Calculated properties

the aqueous conversion of [Zr(C4H4O4)(OH)2(H2O)2] (octahedral, singlet, ligand bound by 2 carboxyl O) to [Zr(C4H5O4)(OH)3(H2O)3] (capped octahedral, singlet, ligand bound by 1 carboxyl O, protonated at carboxyl O) (balanced by liquid water; ligand, in any protonation state: succinate) was studied in ωB97M-V/SMD//B3LYP-D4 with 12 explicit outer waters and a learned potential's vibrations (remark: not checked against measurements; unsure by about 10 kJ/mol), where its ΔG°(25 °C) equals 23.0 kJ mol⁻¹.
Within HSE06+D3(BJ), a vacant O site near the amorphous Al₂O₃/monolayer WSe₂ interface (4.9 Å into the amorphous Al2O3 from interface 2, at a site bonded to 3 Al) (remark: one site in one model) is found to have a total spin magnetisation in charge state +2 of 0.00 μ_B and a smallest Al-Al interatomic distance across the vacant site (charge state +2) of 3.92 Å.
Within HSE, the N_O centre near the interface of Al₂O₃-capped GaN(0001) (4.7 Å into the amorphous Al2O3 from interface 1, the Ga face, (0001), of GaN against Al2O3, at a site bonded to 3 Al, Fermi level at the VBM of GaN, against N2 molecules and O2 molecules) (remark: one site in one model; not checked against measurements) is found to have an E_f (q = +1) of 5.14 eV, an E_f (q = 0) of 5.31 eV and an E_f (q = -1) of 6.35 eV.
Within RPBE//rev-vdW-DF2, transfer of the cyclic CH₂CHCHCHCHCH ligand from adsorbed Ru(cyclo[CH₂CHCHCHCHCH])(CO)₃ to the Ru(101̄1) surface, giving Ru(CO)₃* and cyclo[CH₂CHCHCHCHCH]* (remark: an adsorbate's ring lies on the surface, and has nearly left its metal; the barrier may be too low, as DFT didn't follow the whole path; the barrier may be far too high, as the path may not begin at the reactant's lowest pose) is found to have a forward barrier Ea,fwd, referenced to the adsorbed reactant of 0.37 eV.
The (101̄0) facet of MoC (molybdenum monocarbide) (P6̄m2) (WC-type structure, 17.7 Å slab, with a stepped cut in a cell of 5.64 × 5.82 Å) was studied in r²SCAN, where its workfunction (the lower of its 2 distinct values) equals 4.9 eV and its workfunction (the higher of its 2 distinct values) equals 5.2 eV.
As on Ge's site next to P on Ge's site in diamond-cubic Ge (Fd-3m) (at the measured lattice, charge 0, C3v symmetry, local vibrational mode: the only one, 2-fold degenerate) was studied in GGA-PBEsol, where its vibrational wavenumber in the harmonic approximation using a cell with 64 sites and a single k point equals 378 cm^-1.
Within DD-RSH-CAM, rhodium at the lead position in tetragonal PTO (P4mm) is found to have a lower end of the stable charge-state range of -1 e.
Within TASK on r2SCAN geometries, Si3Ge (P-4m2) with Ga on 1.56% of the Ge sites (1.9×10²⁰ cm⁻³) (ordered alloy, periodic array of neutral dopants, at the undoped r2SCAN lattice, no spin-orbit coupling) (remark: not checked against measurements) is found to have a zone-folding-corrected Fermi velocity ratio vF(doped)/vF(undoped band) of 0.99, a spectral weight of the unfolded band at the Fermi surface of 85 %, a gallium admixture in the band at the Fermi energy of 2.6 % and a projected weight of the undoped band on the atom to be replaced, at the Fermi surface of 0.6 %.
an isolated Al adatom on Cu(100) under 3% biaxial tensile strain was studied in transition-state theory on PBEsol with r2SCAN+rVV10's prefactor (remark: not checked against measurements; the prefactor is assumed, and may be tenfold off), where its adatom-surface atom exchange rate per path at 25 °C equals 370000 s⁻¹, its adatom-surface atom exchange rate per path at 100 °C equals 1.1e+07 s⁻¹, its adatom-surface atom exchange rate per path at 250 °C equals 4.9e+08 s⁻¹ and its adatom-surface atom exchange rate per path at 400 °C equals 4.1e+09 s⁻¹.
Within r²SCAN, Ir₃Li (Imm2) is found to have a lattice parameter a of 2.6765 Å, a lattice constant b of 8.7035 Å and a c of 4.6707 Å. Experimentally, it has a = 2.673, b = 8.695, c = 4.67 Å (diffraction, on the paper's own axes).
A surface C atom (bonded to 3 Si, and to C of the adsorbate; level with the adsorbate-free surface's top heavy atom) beside reacted InMe3 (split into CH3In (on C and Si), CH3 (on Si) and CH3 (on C)) on bare 4H-SiC(11-20) (coverage 0.93 per nm²) was studied in r2SCAN+rVV10 (remark: other products may be lower), where its shortest C-Si bond distance equals 1.88 Å, its longest C–Si bond length equals 1.90 Å and its distance from C to the bonded C atom of the adsorbate equals 1.54 Å.
Within r²SCAN, a sulfur vacancy complexed with an interstitial hydrogen atom in zinc-blende ZnS (charge +1, atom: Zn with 3 S at 2.25 Å, 2.9 Å from the defect) is found to have a Zn Bader charge q (ground state) of 0.91 e and a Bader charge difference Δq of Zn (defective minus pristine crystal) of -0.03 e.
rutile TiO₂–HfO₂ with (100) superlattice ordering (7 and 1 cation planes in turn, stress-free, space group P2/m, the ideal rutile cell's axes) was studied in DFT-LDA (remark: not checked against measurements; the rutile cell can't hold a distortion that may lower it; functionals disagree on whether it's polar; undoped rutile TiO2 comes out much too soft), where its ionic polarization calculated from formal charges equals 0.0 μC/cm².
an unsupported (001) nanosheet comprising 6 cationic layers of orthorhombic Pca21-Hf₀.₅Zr₀.₅O₂ (polar axis c, Hf and Zr in alternate planes, 1×2 cell, with 2 × (OH⁻ added on the positive face and H⁺ added on the negative face), doped with 1 Ta for Hf and 1 N for O per 53 Å² cell, dopants in the outermost cation layer at the polarization's positive face) was studied in one-shot HSE06 on r2SCAN+rVV10 orbitals and geometries (remark: not checked against measurements; includes a lasting rearrangement of the host), where its Ta solution energy with monoclinic TaON as source and monoclinic HfO₂ as sink equals -0.878 eV per Ta.
Nitrogen at the oxygen position complexed with nitrogen at the oxygen position in m-zirconium dioxide (charge +1, spin 1/2, on the O site with 3 Zr at a mean 2.09 Å and the O site with 3 Zr at a mean 2.09 Å, about C1 symmetry, nucleus: N with 1 N at 1.35 Å and 2 Zr at 2.11 to 2.21 Å, part of the defect and with the most spin) was studied in PBEsol on HSE06 geometries, where its ¹⁴N isotropic hyperfine coupling constant equals 13.3 MHz, its axial part b of the ¹⁴N hyperfine interaction (A∥ = a_iso + 2b) equals 24.9 MHz, its e²Qq/h (¹⁴N) equals -3.87 MHz and its N↑ − N↓ in the atom's Voronoi cell equals 0.513 electrons.
the gas-phase dissociative electron attachment e⁻ + VCpF → VCp⁻ + F was studied in PBE0-D3(BJ)//ωB97X-D3(BJ) (remark: not checked against measurements; a ground state's spin is unsure), where its thermochemical threshold Eth(0 K) equals 6.11 eV.